Simulation summary

Rb2VO3 in Cmce
functional: HSE06 hybrid DFT
volume: 19.8 Å³ per atom

La3Co2Ga3 in C2/m
functional: r2SCAN meta-GGA
volume: 21.9 Å³ per atom

ordered Ge0.5Si0.5O2 in C2221
functional: r2SCAN meta-GGA
volume: 14.3 Å³ per atom

W3NiB3 in Cmcm
functional: r2SCAN meta-GGA
volume: 10.3 Å³ per atom

Rh2FeSn in I4/mmm
functional: r2SCAN meta-GGA
volume: 14.9 Å³ per atom

Lu2Se2S in Immm
functional: r2SCAN+rVV10
volume: 25.4 Å³ per atom

Zr2FeCo3 in R-3m
functional: revTPSS
volume: 13.5 Å³ per atom

RhSn in P213
functional: r2SCAN meta-GGA
volume: 17.1 Å³ per atom
observed: volume = 16.90 Å³/atom (diffraction)

BaEr2NiO5 in Immm
functional: r2SCAN+U
volume: 13.4 Å³ per atom
observed: volume = 13.47 Å³/atom (294 K, diffraction)

BaNi2Si2 in Cmcm
functional: r2SCAN meta-GGA
volume: 19.7 Å³ per atom
observed: volume = 19.70 Å³/atom (diffraction)

TiGe in Pnma
functional: DFT (PBEsol)
volume: 15.6 Å³ per atom

Ni2HfSi in P63/mmc
functional: r2SCAN meta-GGA
volume: 13.4 Å³ per atom